First-principles data

When C5Si3 (space group P-43m) is calculated with PBE+D3, the volume is 9.2 Å³/atom.

When w-boron nitride (biaxial ε∥ = -1.2%, (0001) plane) is calculated with DFT-PBE, the volume is 5.8 Å³/atom. Experimentally, unstrained BN (F-43m) has a volume of 5.91 Å³/atom (diffraction).

We ran DFT-PBEsol on A15 AuTa3 (biaxial ε∥ = -1.5%, (110) plane) and found that its theoretical band gap is 0.00 eV. In experiments on unstrained AuTa3 (A15, Pm-3n), the band gap is 0 eV (a metal, no gap).

When Cs3HI2 (space group P4/mmm) is calculated with PET-OMat-S+D3(BJ) (machine-learned potential), the volume is 54.7 Å³/atom.

We ran PBE+D3(BJ) on InSbTe3 (space group R3m) and found that its lattice constant a is 4.276 Å, its lattice constant c is 29.17 Å, its density is 6.680 g/cm³ and its mean distance to the nearest neighbour is 2.985 Å.

We ran RPBE on Ba3GeS4 (space group Pm-3m) and found that its formation energy is -1.64 eV/atom.

We ran MACE-MPA-0 (machine-learned potential) on Al6VZr (space group P4/mmm) and found that its elastic constant C44 is 79.38 GPa, its Poisson's ratio (Hill average) is 0.277, its longitudinal speed of sound in a polycrystal is 6.832 km/s, its transverse speed of sound in a polycrystal is 3.792 km/s and its elastic Debye temperature is 500.4 K.

We ran revPBE on NaYBi6 (space group P4/mmm) (remark: doubtful: it relaxed to a cell whose proportions differ from the given one's by over 8%) and found that its formation energy is -0.27 eV/atom.

When LiVC2O6 (space group R32) is calculated with PET-OMat-S (machine-learned potential), the volume is 10.2 Å³/atom.

We ran PET-MAD-S 1.6 (machine-learned potential) on TeO3 (space group R-3c) and found that its lowest optical phonon at the zone centre (negative if imaginary) is 224.7 cm⁻¹.

We ran DFT (r2SCAN) on ordered Ba0.5Sr0.5ZrO3 (space group Amm2) (biaxial ε∥ = +1.2%, (001) plane) (remark: doubtful) and found that its hole mass (harmonic mean over directions) is 1.358 m_e.

We ran DFT (r2SCAN) on rock-salt NaF (space group Fm-3m) (+1% biaxial strain in the (001) plane) and found that its volume is 12.1 Å³/atom. Measurements on unstrained NaF (Fm-3m) find a volume of 12.44 Å³/atom (303 K, diffraction).

We ran hybrid DFT (HSE06) on a two-dimensional (2D) nanosheet of indium monoselenide (in-plane εxx = εyy = +1%) and found that its theoretical smallest direct gap is 2.094 eV.

We ran DFT (LDA) on rocksalt indium phosphide (space group Fm-3m) and found that its density of states within about 0.2 eV of the Fermi level is 0.511 states/eV per atom, its mean Fermi velocity is 7.842 10⁵ m/s, its shear modulus (Hill average) is 43.01 GPa, its Young's modulus (Hill average) is 111.5 GPa and its energy relative to the zinc blende structure is 178.5 meV/atom. In experiments on InP (F-43m), the Young's modulus is 95 GPa (polycrystal). In experiments on InP (zincblende, F-43m), the shear modulus is 36.5 GPa (isotropic polycrystal average).

We ran DFT-PBE on MgCuW2O8 (space group P2) (remark: doubtful: it includes the strain energy of another functional's geometry) and found that its formation energy is -2.08 eV/atom.

When NaAlSi (space group P4/nmm) is calculated with DFT-PBEsol, the volume is 20.5 Å³/atom. In the lab, it shows a volume of 21.03 Å³/atom (diffraction).